1. orthorhombic NbPd2 (Immm, orthorhombic), at p = 4 GPa: r²SCAN (remark: without LO-TO splitting) highest phonon wavenumber at q = 0 (without LO–TO splitting) 202 cm-1
2. tetragonal Ag2RuSc3 (P4/mmm, tetragonal): HSE06 (remark: without LO-TO splitting) highest phonon wavenumber at q = 0 (without LO–TO splitting) 307 cm-1
3. rhombohedral barium sulfide (BaS) (R3m, rhombohedral): GGA-PBEsol (remark: without LO-TO splitting) highest phonon wavenumber at q = 0 (without LO–TO splitting) 240 cm-1; vs experiment: BaS (Fm-3m): highest zone-centre phonon 150 cm⁻¹ (infrared reflection TO mode)
4. rhombohedral BaInPdZn (R3m, rhombohedral), at the lattice parameters of BaAuZnIn: GGA-PBEsol (remark: without LO-TO splitting) highest phonon wavenumber at q = 0 (without LO–TO splitting) 169 cm-1
5. monoclinic Ga2In2S3Se (Cm, monoclinic), (100) biaxial strain, ε = +3%: SevenNet-0+D3(BJ) (machine-learned potential) (remark: without LO-TO splitting) highest phonon wavenumber at q = 0 (without LO–TO splitting) 292 cm-1
6. Nb2Se (P4/nmm): rVV10 (remark: without LO-TO splitting) highest phonon wavenumber at q = 0 (without LO–TO splitting) 252 cm-1
7. tetragonal As2LaNiPd (I-4m2, tetragonal), (110) biaxial strain, ε = +1%: GGA-PBEsol (remark: without LO-TO splitting) highest phonon wavenumber at q = 0 (without LO–TO splitting) 233 cm-1
8. InAl3As2Sb2 (R3m): LDA (remark: without LO-TO splitting) highest phonon wavenumber at q = 0 (without LO–TO splitting) 368 cm-1
9. Ga5AlN6 (Cmmm), -1% biaxial strain in the (001) plane: GGA-PBEsol (remark: without LO-TO splitting) highest phonon wavenumber at q = 0 (without LO–TO splitting) 645 cm-1
10. tetragonal C2CuK (P4/mmm, tetragonal): SevenNet-l3i5 (machine-learned potential) (remark: without LO-TO splitting) highest phonon wavenumber at q = 0 (without LO–TO splitting) 1938 cm-1; vs experiment: C2CuK (P42/mmc): highest zone-centre phonon 1959 cm⁻¹ (powder, Raman)
11. VRuCoSi3 (R3m), at 12 GPa: GGA-PBEsol (remark: without LO-TO splitting) highest phonon wavenumber at q = 0 (without LO–TO splitting) 408 cm-1
12. tetragonal OSc2Si2Sr2 (I4/mmm, tetragonal): r²SCAN (remark: without LO-TO splitting) highest phonon wavenumber at q = 0 (without LO–TO splitting) 389 cm-1
13. rock-salt HfC (Fm-3m), +3% biaxial strain in the (111) plane, other dimensions held: SG4 (remark: without LO-TO splitting) highest phonon wavenumber at q = 0 (without LO–TO splitting) 407 cm-1
14. trigonal Al3AsSb2 (P3m1, trigonal): PET-OMAD-S (machine-learned potential) (remark: without LO-TO splitting) highest phonon wavenumber at q = 0 (without LO–TO splitting) 345 cm-1
15. Ca2ZnO2Br2 (C2/m): r²SCAN (remark: without LO-TO splitting) highest phonon wavenumber at q = 0 (without LO–TO splitting) 676 cm-1
16. NbRh5 (Cmmm), +1.2% biaxial strain in the (001) plane: GGA-PBEsol (remark: without LO-TO splitting) highest phonon wavenumber at q = 0 (without LO–TO splitting) 244 cm-1
17. tetragonal CuInSc2 (P4/mmm, tetragonal), at p = 1 GPa: PET-OMAD-S (machine-learned potential) (remark: without LO-TO splitting) highest phonon wavenumber at q = 0 (without LO–TO splitting) 232 cm-1
18. cubic IrMoTa2 (Fm-3m, cubic): r²SCAN (remark: without LO-TO splitting) highest phonon wavenumber at q = 0 (without LO–TO splitting) 233 cm-1
19. orthorhombic Mo2NTa (Cmmm, orthorhombic): r²SCAN (remark: without LO-TO splitting) highest phonon wavenumber at q = 0 (without LO–TO splitting) 610 cm-1
20. hexagonal AgLaO2 (P6_3/mmc, hexagonal): r²SCAN+D4 (remark: without LO-TO splitting) highest phonon wavenumber at q = 0 (without LO–TO splitting) 453 cm-1
21. orthorhombic Al4MoPt2W (Pmmm, orthorhombic): GGA-PBEsol (remark: without LO-TO splitting) highest phonon wavenumber at q = 0 (without LO–TO splitting) 370 cm-1
22. monoclinic Ca2N4SnZr (P2/m, monoclinic), at p = 6 GPa: r²SCAN (remark: without LO-TO splitting) highest phonon wavenumber at q = 0 (without LO–TO splitting) 646 cm-1
23. cubic AlNiSb (F-43m, cubic): HISS (remark: without LO-TO splitting) highest phonon wavenumber at q = 0 (without LO–TO splitting) 244 cm-1
24. rhombohedral Ni3Pt2 (R-3m, rhombohedral): GGA-PBEsol (remark: without LO-TO splitting) highest phonon wavenumber at q = 0 (without LO–TO splitting) 281 cm-1